We ran DFT-PBEsol on MgIn2GeN4 [Pm] (remark: doubtful) and found that its directional harmonic mean hole mass ⟨1/m_h*⟩⁻¹ is 0.196 m_e.
When CuAu2BiIn [P3m1] is calculated with LDA (VWN), the mean density of states in a window of roughly ±0.2 eV centred on E_F is 0.347 states/eV per atom.
We ran MACE-MPA-0 (machine-learned potential) on Ba2PtCuSb2 [Amm2] and found that its V/N is 29.8 Å³/atom.
When Sc2PBi [P6_3/mmc] (pressure: 1.5 GPa) is calculated with DFT-PBEsol, the mean density of states in a window of roughly ±0.2 eV centred on E_F is 0.653 states/eV per atom.
When Mg3Zn3S5Se [P3m1] is calculated with PBE0, the calculated direct gap E_g,dir is 3.643 eV.
When VMnAl2 [Imm2] is calculated with DFT (LDA), the V/N is 12.3 Å³/atom.
When La3Te2S [P-3m1] (pressure: 6 GPa) is calculated with DFT-r2SCAN, the phonon-limited basal-plane resistivity at 300 K is 36.59 uOhm cm, the phonon-limited resistivity along the c axis at 300 K is 28.89 uOhm cm, the electron-phonon coupling constant λ is 0.400 and the electron mean free path at 300 K is 5.417 nm.
When LaPdP [P6_3/mmc] is calculated with DFT-HSE06, the mean density of states in a window of roughly ±0.2 eV centred on E_F is 0.142 states/eV per atom.
When Sc4PS4 [I4/m] is calculated with DFT-PBEsol, the E_form is -1.87 eV atom⁻¹.
When Sc2TiS4 [Cmmm] is calculated with WC, the mean density of states in a window of roughly ±0.2 eV centred on E_F is 0.615 states/eV per atom.
When Nb4WCr [P4/mmm] is calculated with DFT-HSE06, the lowest zone-centre optic mode frequency (negative when imaginary) is 41.76 cm-1.
When Al4Te3SeAt4 [P1] is calculated with TASK, the directional harmonic mean hole mass ⟨1/m_h*⟩⁻¹ is 0.715 m_e.
When SC16 gallium arsenide (+3% uniaxial deformation along [001]) is calculated with SevenNet-l3i5 (machine-learned potential), the V/N is 22.2 Å³/atom. In experiments on unstrained GaAs (F-43m), the volume is 22.59 Å³/atom (diffraction).
When beta-gallium oxide [C2/m] (-1.6% uniaxial deformation along [100]) is calculated with DFT-r2SCAN, the total energy per atom referenced to zero strain is 1.430 meV per atom and the applied uniaxial stress (σ > 0 for tension) is -2.476 GPa.
When BeAl2TeSe3 [P1] is calculated with DFT-r2SCAN, the average bond length from Se to its 3 closest atoms is 2.369 angstrom.
When BiSb3S4O4 [Amm2] is calculated with DFT-r2SCAN (remark: doubtful: the cell and its end members may not have kept one structure), the energy relative to the composition-weighted average of BiSO and SbSO in their I4/mmm forms is -7.285 meV per atom.
We ran PBEsol+D3(BJ) on GaAl4BP6 [Cm] (remark: doubtful: it includes the strain energy of another functional's geometry) and found that its E_form is -0.35 eV atom⁻¹.
We ran DFT-PBEsol on Ba2RuRhSi2 [P-4m2] (remark: without LO-TO splitting) and found that its top zone-centre optical mode is 370 cm-1.
When ZrMnCoGe [F-43m] is calculated with DFT-HSE06 (remark: without LO-TO splitting), the top zone-centre optical mode is 278 cm-1.
When MgCdPbZnSe4 [I-4] is calculated with B1WC, the V/N is 28.1 Å³/atom.
When VMoS4 [Pm] (using the ZrMoS4 cell parameters) is calculated with rVV10 (remark: without LO-TO splitting), the top zone-centre optical mode is 361 cm-1.
We ran BEEF-vdW on Sr2CaPbTe4 [P2/m] (+0.5% uniaxial deformation along [001]) (remark: without LO-TO splitting) and found that its top zone-centre optical mode is 164 cm-1.
When Ni2Ga2Al [P-3m1] ((0001) in-plane biaxial strain of -1%) is calculated with DFT-HSE06, the calculated electronic band gap is 0.00 eV.
We ran SOGGA on TaNb2Au6Ga3 [Cmmm] and found that its V/N is 16.5 Å³/atom.
We ran r2SCAN+rVV10 on L12 CrPd3 (under +6.75% shear between [110] and [001]) (remark: not the ground state) and found that its mean density of states in a window of roughly ±0.2 eV centred on E_F is 1.287 states/eV per atom, its ⟨v_F⟩ is 2.794 10⁵ m/s, its spin polarisation near the Fermi level is 48.41 %, its largest on-site spin moment is 3.385 μB, its total energy per atom referenced to zero strain is 18.84 meV per atom and its shearing stress is 6.241 GPa.
We ran MGGAC on Ba3HfZrTiO9 [P3m1] and found that its electron effective mass m* is 0.72 m_e.
When IrPt5 [C2/m] is calculated with BEEF-vdW, the V/N is 15.7 Å³/atom.
When CdLa3O [Pm-3m] is calculated with WC (remark: doubtful), the mean density of states in a window of roughly ±0.2 eV centred on E_F is 0.640 states/eV per atom.
We ran DFT-r2SCAN on Be2SnGeP4 [I-4] ((001) in-plane biaxial strain of -1%) and found that its lowest zone-centre optic mode frequency (negative when imaginary) is 121.0 cm-1.
When Mg5InAl [P4/mmm] is calculated with r2SCAN+D3(BJ), the calculated electronic band gap is 0.00 eV.
When Ca2PtAu5Al4 [Cmmm] is calculated with DFT-r2SCAN, the E_form is -0.66 eV atom⁻¹.
We ran DFT (LDA) on GaAlAs2 [P3m1] (+1% biaxial strain in the (0001) plane) and found that its V/N is 22.6 Å³/atom.